Sr$_{2}$Fe$_{2}$OSe$_{2}$F$_{2}$ (space group I4/mmm), at 12 GPa by DFT (r2SCAN) -> net spin moment 0.89 μB/atom
Fe$_{2}$CoSi (space group I$\bar{4}$m2) by DFT (r2SCAN) -> net spin moment 1.31 μB/atom; vs experiment: Fe2CoSi (inverse Heusler Xa (Hg2CuTi type), F-43m): saturation moment per atom = 1.248 μB